formula  symmetry  system  functional  remark  net moment [μB per atom]  experiment
manganese cobalt indium nitride (Mn₂CoInN)  P4/mmm, tetragonal  -2% isotropic strain within the (001) plane  DFT-r2SCAN  doubtful: the result may owe much to the strain of another method's geometry  0.98  -
intermetallic CrPt₃  I4/mmm, tetragonal  spin spiral, turn angle 90°  DFT-PBEsol  -  0.00  CrPt3 (Cu3Au type, Pm-3m): saturation moment per atom = 0.545 μB (0 K, ordered state)
intermetallic Sc₄MoIr₃  I4/mmm, tetragonal  -  PBEsol+SOC  doubtful  0.09  -
intermetallic CoPtAl₂  P2₁, monoclinic  +0.75% [100] uniaxial strain  DFT-HSE06  -  0.29  -
Co2Ni  P-3m1  -  DFT (LDA)  -  1.25  -
Pd3Ni13  P-6m2  at 5 GPa  SOGGA  -  0.56  -
CrCo2Ge  Fm-3m  -1.5% biaxial strain in the (110) plane  MVS  -  1.01  -
TiFe2Al  P4/mmm  -0.75% biaxial strain in the (100) plane  DFT-HSE06  -  0.01  unstrained TiFe2Al (phase not stated): saturation moment per atom = 0.0275 μB (4.2 K)
copper chromium sulfide (CuCr₂S₄)  P2/m, monoclinic  -  DFT (LDA)  -  0.72  CuCr2S4 (spinel, Fd-3m): saturation moment per atom = 0.654 μB (4 K)
calcium manganese molybdenum oxide (Ca₂MnMoO₆)  I4/m, tetragonal  -  AM05+SOC  doubtful  0.19  -
gadolinium thallium selenide (GdTlSe₂)  R3̄m, rhombohedral  -  B3PW91  -  1.75  -
KGeVCl6  C2  spins up-down-up-down  DFT-PBEsol  -  0.00  -
palladium nickel selenide (Pd₉Ni₂Se)  P4/mmm, tetragonal  same cell size and shape as Pd₉Ni₂Te  DFT-r2SCAN  doubtful  0.39  -
CaFeTeO6  P312  spins 120° spiral  B3PW91  -  0.00  -
D019 SnMn₃  -  at a pressure of 2 GPa  EV93  -  2.47  -
CsGdO2  P63/mmc  +4.5% biaxial strain in the (0001) plane  TM  -  1.75  -
intermetallic NiPd₄In  Cmmm, orthorhombic  at a pressure of 1.5 GPa  DFT-PBEsol  -  0.11  -
iron indium boride (Fe₃In₂B₂)  Cmmm, orthorhombic  ferromagnetic (001) sheets with alternating magnetization  DFT-PBEsol  -  0.00  -
Cu₃FeC₆N₆  P3̄1m, trigonal  -  mBEEF  -  0.06  -
intermetallic Pt₇Co  Fm3̄m, cubic  same cell size and shape as Ru₇Co  mBEEF  -  0.42  -
intermetallic HfFeMg₄  F4̄3m, cubic  -  BLYP  not the ground state  0.15  -
intermetallic Co₉AgCu₂  P1̄, triclinic  -0.5% isotropic strain within the (001) plane  DFT-PBEsol  -  1.24  -
uranium silver silicide (UAg₂Si₂)  P4/nmm, tetragonal  -  DFT-PBEsol  -  0.49  -
intermetallic TiCrIrZn  F4̄3m, cubic  FM configuration  DFT-r2SCAN  -  0.75  -
intermetallic Fe₂CoNi  P4/mmm, tetragonal  -1.5% isotropic strain within the (110) plane  DFT (LDA)  -  1.96  -
iron silver fluoride (FeAg₃F₇)  Cmmm, orthorhombic  applied [100]–[001] shear of +5.4%  LAK  -  0.36  -
intermetallic Fe₄CoTl₅  P4/mmm, tetragonal  -  DFT (LDA)  -  0.87  -
hafnium titanium chromium nitride (HfTi₂Cr₂N₅)  R3m, rhombohedral  +2.4% isotropic strain within the (0001) plane  DFT (LDA)  -  0.52  -
intermetallic MnFe₂In  P4/mmm, tetragonal  -  DFT (LDA)  -  1.52  -
L10 CoPt  P4/mmm  +3.38% shear strain between [100] and [001]  r2SCAN+SOC  -  1.21  unstrained CoPt (P4/mmm): net moment = 1.2 μB/atom
intermetallic FeAu₂In  Pmmm, orthorhombic  +3% [100] uniaxial strain  DFT-PBEsol  -  0.00  -
intermetallic Pt₂Co₃Ni₂Al₇  P2/m, monoclinic  applied [010]–[100] shear of +1.5%  DFT-PBEsol  -  0.12  -